Simulation summary

| formula | space group | system | functional | remark | EA [eV] | experimental value |
|---|---|---|---|---|---|---|
| TiO2 | Pnma | (010) surface, 7.4 Å film | HSE06 hybrid DFT | - | 3.81 | TiO2 (phase not stated): electron affinity 4.1 eV (from conduction band minimum versus vacuum) |
| GaInN2 (11-20) surface | P3m1, no. 156 | 5.0 Å film | HSE06@PBE | - | 4.50 | - |
| CaCdI4 | P2/m | sheet, 1 layer | r2SCAN+rVV10 | - | 3.98 | - |
| Cd3SeTe2 (1 0 0) surface | I-4m2, no. 119 | 6.8 Å film | HSE06@PBE | - | 3.65 | - |
| AlInZnS4 (11-20) surface | R3m, no. 160 | 4.0 Å film | HSE06 hybrid DFT | - | 3.88 | - |
| Si2CGe (11-20) surface | P3m1, no. 156 | 6.8 Å film | DFT (PBEsol) | - | 4.39 | - |
| SnGeSi4 (0 1 0) surface | Imm2, no. 44 | 4.0 Å film, hydrogen-capped | DFT-LDA | - | 3.49 | - |
| Pb2Bi2Te5 | Cm | (010) surface, 12.7 Å film | DFT (PBEsol) | - | 3.98 | - |
| sodium hexafluoroarsenate(V) (NaAsF6) | Fm-3m, no. 225 | (0 0 1) face, 12.1 Å film | PBEsol+D3 | - | 4.88 | - |
| orthorhombic germanium(II) sulfide | - | free-standing 2D crystal, 4 layers | DFT (PBE) | - | 3.41 | GeS (Pnma): electron affinity 4.11 eV (photoemission ionisation energy minus band gap) |
| TlBiSeTe | R3m | (11-20) surface, 6.5 Å film | HSEsol | doubtful: the step to a band edge, which was taken from another method's bands, may not hold here | 4.16 | - |
| rock-salt lithium hydride (0 0 1) surface | - | 16.1 Å film | DFT (PBE) | - | 1.72 | - |
| LiC (0 1 0) surface | Immm, no. 71 | 21.7 Å film | PBEsol+D3 | - | 3.57 | - |
| Cd3ZnSe2Te2 | Cm | (010) surface, 6.6 Å film | DFT (PBE) | - | 3.95 | - |
| Sn2S3Se | - | neutral Se-on-S antisite defect (Se_S) (site 1 of 3) in a sheet, 36-atom cell | r2SCAN meta-GGA | - | 5.22 | - |
| CaCl2 | - | (111) film, about 8 Å thick | PBE+D3 | - | 2.05 | - |